Simulation summary

crystal; symmetry; method; theoretical band gap [eV]; measured
rock salt CdS; -; PBE; 0.26; CdS (phase not stated): band gap = 2.4 eV (direct, bulk)
clinopyroxene CaMnSi2O6; -; r2SCAN+U; 3.68; -
orthorhombic PbSO4; Cmcm, #63; HSE06; 5.76; -
orthorhombic MgBeO2; Pna21, #33; HSE06; 6.55; -
rhombohedral Sr2SbI; R3m, #160; HSE06; 1.83; -
trigonal Zr2TiS6; P-31m, #162; HSE06; 1.41; -
tetragonal BaLuF5; P4/nbm, #125; r²SCAN; 7.17; -
TaO2F; P4/mmm; HSE06; 3.06; TaO2F (Pm-3m): optical gap = 4.1 eV (powder, diffuse reflectance)
tetragonal TiTa3C4; I4/mmm, #139; r²SCAN; 0.00; -
potassium sodalite (K4Al3Si3O12Cl); -; r²SCAN; 5.19; -
rhombohedral Mn3RhGe4; R3, #146; r²SCAN; 0.00; -
tetragonal NaRuSb; P4/nmm, #129; r²SCAN; 0.00; -
rhombohedral CaYbO2; R-3m, #166; r²SCAN; 0.00; -
monoclinic GeAs; -; HSE06; 1.02; band gap = 0.8 eV (monoclinic layered, single crystal, 77 K, scanning tunnelling spectroscopy)
hexagonal SrRh6As4; P-6m2, #187; PBE; 0.00; -
tetragonal BeB2S4; I-42m, #121; HSE06; 2.67; -
cubic RbGeI3; Pm-3m, #221; r²SCAN; 0.52; -
tetragonal HgInGaSe4; I-4, #82; HSE06+D3; 1.72; -
rhombohedral Cs3AuSn4; R3m, #160; HSE06; 1.41; -
rhombohedral KPF6; R-3, #148; HSE06; 10.29; -
tetragonal KInSnTe4; I-4, #82; r²SCAN; 1.62; -
monoclinic CaB2O4; C2, #5; HSE06; 8.10; -
orthorhombic HgTe; Pnma, #62; HSE06; 1.09; HgTe (phase not stated): band gap = 0.0 eV (zero-gap material)
cubic Cs2LiAlCl6; Fm-3m, #225; r2SCAN+rVV10; 4.70; -
alpha-K2Te2; -; HSE06; 0.96; -
Cs2TlGaF6; Fm-3m; r²SCAN; 5.40; -
KAc(SO4)2; P-42m; r²SCAN; 5.98; -
monoclinic Sr2NiUO6; C2/m, #12; r2SCAN+U; 1.57; -
orthorhombic ordered CuGa0.5Al0.5S2; Pmn21, #31; HSE06; 2.35; -
monoclinic Ca2ThBr6; P21/m, #11; r2SCAN+rVV10; 0.41; -
coesite (SiO2); -; r2SCAN0; 9.00; SiO2 (phase not stated): band gap = 8.8 eV
CuInSnSe4; I-4; HSE06; 1.28; CuInSnSe4 (tetragonal): band gap = 0.71 eV